AuInPd3Sn (P3m1) | SevenNet-l3i5 (machine-learned potential) | formation energy from the elements -0.4 eV atom⁻¹
CuGeZr (P-62m) | r2SCAN meta-GGA | formation energy from the elements -0.6 eV atom⁻¹
NaCl-type CdS | HSE06 hybrid DFT | calculated band gap 1.0 eV [measured: CdS (phase not stated): band gap = 2.42 eV (direct, bulk)]
AcRb2S2Te2Y (P2/m) | GGA-PBEsol | bulk modulus B0 31 GPa
O2Sr (Cmcm), uniaxial strain ε = +1.5% along [001] | PET-MAD-S 1.6 (machine-learned potential) (remark: doubtful: it relaxed to a cell whose proportions differ from the given one's by over 8%) | V/N 17 A^3/atom [measured: unstrained O2Sr (I4/mmm): volume = 13.76 Å³/atom (diffraction)]
HgS4Zn3 (Cm) | HSE06 hybrid DFT | formation energy from the elements -0.8 eV atom⁻¹
Ti10PbSi (C2/m) | r2SCAN meta-GGA | V/N 17 A^3/atom
BiEr2Te (R-3m), pressure: 4.5 GPa | MS-PBEl | magnetic moment 1.3 μB/atom
Cd3HgSTe3 (Amm2) | GGA-PBEsol (remark: without LO-TO splitting) | highest-frequency Γ mode without LO–TO splitting 246 cm^-1
In4Ga2P3As3 (P3m1), at 4 GPa | HSE06 hybrid DFT (remark: without LO-TO splitting) | highest-frequency Γ mode without LO–TO splitting 391 cm^-1
MoS4Sn (I-4) | HSE06 hybrid DFT | calculated band gap 0.3 eV
BaIrRhO6 (P312), +0.5% uniaxial strain along [0001] | LAK | calculated band gap 0.0 eV
La3MgN (P4/mmm) | r2SCAN meta-GGA | calculated density 5.588 g cm⁻³ | ⟨dNN⟩ 2.665 Å | unit cell dimension a 3.888 Å | unit-cell parameter c 8.943 Å | mean distance d_avg of the 8 nearest atoms from the Mg site 3.459 Å
AgF5Fr (C2/m), +2% (010) biaxial strain, out-of-plane dimension fixed | r2SCAN meta-GGA | calculated band gap 0.0 eV
Cd3Mn2SeTe4 (I-4m2) | PET-OMat-S+D3(BJ) (machine-learned potential) (remark: not the ground state) | polycrystalline shear modulus in the Voigt-Reuss-Hill approximation 11.82 GPa | Young's modulus (Voigt–Reuss–Hill average) 32.46 GPa | C11 63.75 GPa | C12 29.82 GPa | C13 37.66 GPa | C33 46.47 GPa
Cu3LiSe4Ti (P-43m) | rev-vdW-DF2 (remark: without LO-TO splitting) | highest-frequency Γ mode without LO–TO splitting 331 cm^-1